Simulation summary

Q: What does Stillinger-Weber (force field) give for Zn₂CdS₃ (Cmc2₁, no. 36)?
A: The atomic volume is 21.4 Å^3/atom.

Q: What does DFT (r2SCAN) give for Y₅ScRh₃Pd₃ (Imm2, no. 44)?
A: The atomic volume is 20.1 Å^3/atom.

Task: estimate the DFT-PBEsol result for Ti₂FePtN (Cmmm, no. 65) (remark: doubtful: it relaxed to a cell whose proportions differ from the given one's by over 8%).
Answer: atomic volume 12.2 Å^3/atom

Task: estimate the DFT (r2SCAN) result for BaPbCa2SbBiS (I4mm).
Answer: atomic volume 34.5 Å^3/atom

Q: What does hybrid DFT (HSE06) give for Zr₆GaSb₂ (P6̄2m, no. 189)?
A: The atomic volume is 21.8 Å^3/atom.

Q: What does r2SCAN+D3(BJ) give for NbSn₂PtSe₈ (P2/m, no. 10)?
A: The atomic volume is 24.7 Å^3/atom.

Q: What does PBEsol+U give for MgTaVO₆ (Cm, no. 8)?
A: The atomic volume is 11.7 Å^3/atom.

Task: estimate the DFT-PBEsol result for HfZrNiSi₃ (Pm, no. 6).
Answer: atomic volume 15.7 Å^3/atom

Task: estimate the hybrid DFT (HSE06) result for MnGaIn (Amm2, no. 38) (remark: doubtful).
Answer: atomic volume 21.4 Å^3/atom

Task: estimate the WC result for Al₂Te₂Se (I4₁md, no. 109).
Answer: atomic volume 34.6 Å^3/atom

Q: What does DFT-PBEsol give for Nb₃ON₂ (P4/mmm, no. 123)?
A: The atomic volume is 12.4 Å^3/atom.

Q: What does DFT (r2SCAN) give for Ca₂V₂O₇ (C2/m, no. 12)?
A: The atomic volume is 14.7 Å^3/atom.

Q: What does rev-vdW-DF2 give for TaMo₂S₆ (Cm, no. 8)?
A: The atomic volume is 18.1 Å^3/atom.

Task: estimate the DFT (r2SCAN) result for Ba₄Zn₄P₂BiSbO₂ (P1, no. 1).
Answer: atomic volume 24.2 Å^3/atom

Q: What does hybrid DFT (HSE06) give for AlGaP₂Te₄Se₄ (P1, no. 1)?
A: The atomic volume is 30.8 Å^3/atom.

Task: estimate the HSE06+D3 result for 4H-AgI (P63mc).
Answer: atomic volume 33.3 Å^3/atom
Measurements on AgI (P6mm) find a volume of 34.45 Å³/atom (diffraction).